Simulation summary

r2SCAN+rVV10 predicts that K5AgO2Se (space group P4/mmm) has an incompressibility of 28 GPa.
r²SCAN gives InV3O9 (space group C2/c) an incompressibility of 33 GPa.
r2SCAN+rVV10 gives CaRuB (space group P4/nmm) an incompressibility of 44 GPa.
r²SCAN predicts that Sr3Ag4Ge4 (space group Immm) has an incompressibility of 58 GPa.
r²SCAN predicts that Au9Zn4 (space group I4/m) has an incompressibility of 140 GPa.
r2SCAN+U predicts that CeCr(BO3)2 (space group R-3) has an incompressibility of 162 GPa.
r²SCAN predicts that Gd2Al3 (space group Fdd2) has an incompressibility of 70 GPa.
r²SCAN gives Li4OCl2 (space group I4/mmm) an incompressibility of 44 GPa.
r²SCAN predicts that Sr3Nb2O7 (space group Cmcm) has an incompressibility of 155 GPa.
r²SCAN gives Sc2TiN (space group Immm) an incompressibility of 107 GPa.
r²SCAN gives PbIn2S4 (space group C2/m) an incompressibility of 54 GPa.
r²SCAN predicts that InAsO3 (space group R3m) has an incompressibility of 89 GPa.
r²SCAN gives Zr6FeBi2 (space group P-62m) an incompressibility of 104 GPa.
r²SCAN gives ordered Ta3W0.875Mo0.125 (space group Fm-3m) an incompressibility of 226 GPa.
r²SCAN predicts that GaCrO3 (space group R32) has an incompressibility of 237 GPa.
r²SCAN predicts that C14 HfFe2 has an incompressibility of 150 GPa.
r²SCAN gives TaPt3 (space group P21/m) an incompressibility of 285 GPa.
r²SCAN predicts that Sr5Cd3 (space group I4/mcm) has an incompressibility of 21 GPa.
r²SCAN predicts that BaO3 (space group Aea2) has an incompressibility of 54 GPa.
r²SCAN gives parkerite-type Pd3Bi2Se2 an incompressibility of 59 GPa.
r2SCAN+rVV10 predicts that BaPb3Te4 (space group R-3m) has an incompressibility of 41 GPa.
r2SCAN+U+rVV10 predicts that rhombohedral BFO has an incompressibility of 124 GPa. In the lab, it shows a bulk modulus of 100 GPa (powder, synchrotron XRD in a diamond anvil cell at room temperature).
r²SCAN gives LiMo3O8 (space group C2/m) an incompressibility of 40 GPa.
r2SCAN+rVV10 gives LiInSnO4 (space group P4122) an incompressibility of 127 GPa.